Calculated properties

Within HSE06 hybrid DFT, yuanjiangite (SnAu) (+1.2% (0001) biaxial strain) is found to have a V/N of 23 Å³/atom. Measurements on unstrained SnAu (P63/mmc) find a volume of 22.35 Å³/atom (diffraction). Mn3Co4Pb in I4/mmm was studied in PET-OMat-S (machine-learned potential), where its V/N equals 13 Å³/atom. HgMg₇O₈ in R3̄m, rhombohedral was studied in r2SCAN meta-GGA, where its V/N equals 10 Å³/atom. Within PET-OMAD-S (machine-learned potential), AuIn2 in Fm-3m is found to have a V/N of 23 Å³/atom. Experimentally, it has a volume of 22.91 Å³/atom (diffraction). Within HSE06 hybrid DFT, ZnNiRuY₂ in Imm2, orthorhombic (+2% (001) biaxial strain) is found to have a V/N of 20 Å³/atom. Within DFT (PBEsol), Hg₃Te₂Cl₂ in I2₁3, cubic is found to have a V/N of 29 Å³/atom. In experiments on it, the volume is 29.01 Å³/atom (diffraction). Al₃Cu in C2/c, monoclinic was studied in DFT (PBEsol), where its V/N equals 15 Å³/atom. Zn₃SiAl in P6₃mc, hexagonal was studied in DFT (PBEsol), where its V/N equals 15 Å³/atom. BaPt2Zn4 in I4/mmm was studied in vdW-DF-cx, where its V/N equals 17 Å³/atom. titanium orthosilicate in I4̄, tetragonal was studied in rigid-ion Morse (force field), where its V/N equals 20 Å³/atom. Zn₂MgO₃ in Cc, monoclinic was studied in WC, where its V/N equals 12 Å³/atom. Within DFT (PBEsol), Ga₄In₃P₄As₃ in R3m, rhombohedral is found to have a V/N of 23 Å³/atom. Within vdW-DF2, Si₃C in P3̄m1, trigonal (+3% uniaxial strain parallel to [112̄0]) is found to have a V/N of 16 Å³/atom. MoNbB₂ in Amm2, orthorhombic was studied in r2SCAN+SOC, where its V/N equals 11 Å³/atom. Within DFT (PBEsol), Zn₂Hg₂S₃Se in R3m, rhombohedral is found to have a V/N of 23 Å³/atom. PdZrGe in P6̄m2, hexagonal was studied in DFT (PBEsol), where its V/N equals 17 Å³/atom. CuMo in Pmma, orthorhombic was studied in r2SCAN meta-GGA, where its V/N equals 14 Å³/atom. Within r2SCAN meta-GGA, YNaSSe in R3m, rhombohedral is found to have a V/N of 24 Å³/atom. Within DFT (PBEsol), Pd₂RbCs₃Te₄ in C2, monoclinic (at a pressure of 4 GPa) is found to have a V/N of 32 Å³/atom. Within DFT (PBEsol), Al₄NAs₃ in Amm2, orthorhombic (+1.5% (001) biaxial strain) is found to have a V/N of 19 Å³/atom. BeHgMg2S4 in R3m was studied in DFT-LDA, where its V/N equals 20 Å³/atom. Na4Zn in I4/mmm was studied in AM05, where its V/N equals 30 Å³/atom. Within DFT-LDA, SnPtSb in Pmn2₁, orthorhombic is found to have a V/N of 23 Å³/atom. Within HSE06 hybrid DFT, GaAlN2 in R-3m (at 4 GPa) is found to have a V/N of 9 Å³/atom. Within DFT (PBEsol), WSi in P4/nmm, tetragonal (+2% uniaxial strain parallel to [100]) is found to have a V/N of 14 Å³/atom. Within HSE06 hybrid DFT, YAl2B2N5 in Imm2 is found to have a V/N of 9 Å³/atom. Within DFT-LDA, TiRhCo2 in I4/mmm (at 4.5 GPa) is found to have a V/N of 11 Å³/atom. Within r2SCAN meta-GGA, ZrIrP in F-43m is found to have a V/N of 18 Å³/atom. Within PBEsol+D3, Mg₂NaKAs₂ in P4mm, tetragonal is found to have a V/N of 24 Å³/atom. Pt₇PdGe₂ in Cm, monoclinic was studied in SevenNet-0 (machine-learned potential), where its V/N equals 17 Å³/atom. Within HSE03, Al₂WTa in Pm, monoclinic is found to have a V/N of 16 Å³/atom. Within DFT (PBEsol), Co₂LiSi in Fm3̄m, cubic is found to have a V/N of 10 Å³/atom.